DFT results

GaNiMo (space group P-62m), on the lattice of TaNiGa
functional: r²SCAN
density of states within about 0.2 eV of the Fermi energy: 1.201 states/eV per atom

Heusler InPd2Mn, -0.75% biaxial strain in the (001) plane
functional: HSE
density of states within about 0.2 eV of the Fermi energy: 0.337 states/eV per atom
spin polarization P close to the Fermi level: -12.63 %
maximum spin magnetic moment on a single atom: 4.526 μB
E(ε) − E(0): -0.324 meV/atom
half-trace of the in-plane stress tensor (compression negative): -0.147 GPa
experimental value: unstrained InPd2Mn (Fm-3m): ordered moment 4.3 μB (powder, for Mn, neutron diffraction)